Calculated properties

MgRh₄Al₃ [P4/mmm, no. 123], neutral antisite Rh on the Al sublattice (Rh_Al) (site 2 of 3), 32-atom supercell by v2-sregTM → density of states within about 0.4 eV of the Fermi level 0.332 states/eV per atom
Mg3SSe2 [Cc], Te substituting for S, 1 in 6 by DFT (r2SCAN) → lattice constant a 7.209 Å, lattice constant b 12.49 Å, lattice constant c 7.207 Å, mean distance from the doped site to its 4 nearest neighbours 2.729 Å, change in volume per atom 2.282 %
Pt5AlSn [P4/mmm], neutral H interstitial, 28-atom cell, from the pure elements by PET-OMat-S (machine-learned potential) → formation energy 0.11 eV
Fe14CoNi [I4/mmm] by WC → density of states within about 0.4 eV of the Fermi level 0.975 states/eV per atom, spin polarisation near the Fermi level 8.29 %, largest spin moment on one atom 2.403 μB
TaNbMo2 [P4/mmm], (110) surface, 6.8 Å film by optB88-vdW → work function 4.84 eV
Hf₂Zr₂VSe₁₀ [C2/m, no. 12] by optB88-vdW (remark: doubtful: it includes the strain energy of another functional's geometry) → formation energy -1.28 eV per atom
CsIF(1 1 0) [I4/mmm, no. 139], 9.3 Å thick layer by DFT-PBEsol → ionization energy 5.19 eV
La₃PdCu₃ [C2, no. 5], Ba at the La position (Ba_La) (12-fold site), 1 of 15 replaced by hybrid DFT (HSE06) → density of states within about 0.4 eV of the Fermi level 0.668 states/eV per atom
Nb₂CN(1 1 0) [Cmc2₁, no. 36], 8.2 Å thick layer by HSE12s → calculated band gap 0.00 eV
CoCl₃ [R3̄, no. 148], two-dimensional structure, 2 layers thick by DFT (LDA) → electron affinity 5.66 eV
Zn3V2O8 [Cmce], Fe substituting for V, 1 in 4 by r2SCAN+rVV10 (remark: doubtful: the cell isn't fully relaxed) → net spin moment of the cell 3 μB, largest spin moment on one atom 2.204 μB
LuB₂C [Pbam, no. 55] by SG4 (remark: doubtful: it includes the strain energy of another functional's geometry) → formation energy -0.58 eV per atom
MgScCuZn(1 1 0) [F4̄3m, no. 216], 9.0 Å thick layer by v2-sregTM → work function 3.83 eV
GaSF, two-dimensional structure by DFT-PBEsol (remark: doubtful) → electron affinity 3.61 eV
RuO₂ [C2/m, no. 12] by vdW-DF-C09 → volume 11.0 Å³ per atom; vs experiment: RuO2 (P42/mnm): volume = 10.46 Å³/atom (diffraction)
Hf₄CuZn [P4/mcc, no. 124] by PET-OMat-S (machine-learned potential) → formation energy -0.10 eV per atom
ScCrO₄(1 1 0) [I4₁/amd, no. 141], 4.8 Å thick layer by DFT-PBEsol → density of states within about 0.2 eV of the Fermi level 0.519 states/eV per atom, spin polarisation near the Fermi level 99.50 %, largest spin moment on one atom 0.750 μB
Hf3ZrS6Se2 [Pm] by r2SCAN+D3(BJ) → lattice constant a 6.351 Å, lattice constant b 3.670 Å, lattice constant c 11.94 Å
AgCu₄Al₂(1 0 0) [I4/mmm, no. 139], 4.5 Å thick layer by hybrid DFT (HSE06) → calculated band gap 0.00 eV
WRu5Si4 [P4/mmm], Pd substituting for Ru (8-fold site), 20% Pd by DFT (r2SCAN) (remark: doubtful) → density of states within about 0.4 eV of the Fermi level 0.340 states/eV per atom
GaAlSb2 [P-4m2], neutral Sb-on-Ga antisite (site 2 of 2), 48-atom cell, from the pure elements by r2SCAN+D3(BJ)-ATM+SOC (remark: doubtful: it includes the strain energy of another functional's geometry) → formation energy 2.12 eV
Ag₄Al₇ [P1, no. 1], neutral antisite Al on the Ag sublattice (Al_Ag) (site 3 of 4), 33-atom supercell, Al-rich conditions by DFT-PBEsol → formation energy 0.08 eV
InGa₄P₂Sb₃ [R3m, no. 160] by MACE-MPA-0 (machine-learned potential) → elastic constant C44 23.77 GPa, Poisson's ratio (Hill average) 0.292, Vickers hardness (empirical estimate) 3.984 GPa, longitudinal speed of sound in a polycrystal 4.238 km/s, transverse speed of sound in a polycrystal 2.298 km/s, elastic Debye temperature 253.6 K
Nb₂RhAl₃ [P6₃/mmc, no. 194] by SCAN (remark: doubtful: it includes the strain energy of another functional's geometry) → formation energy -0.74 eV per atom